Calculated properties

Calculations on Cs2SnSe3 [Cmcm] with r²SCAN+rVV10 yield a mean atomic volume of 37 Å³ per atom. Experiment gives Cs2SnSe3 (C2/m) a volume of 41.20 Å³/atom (diffraction). Calculations on CaCoIn2 [Cmcm] (without spin polarization) with r²SCAN yield a mean atomic volume of 21 Å³ per atom.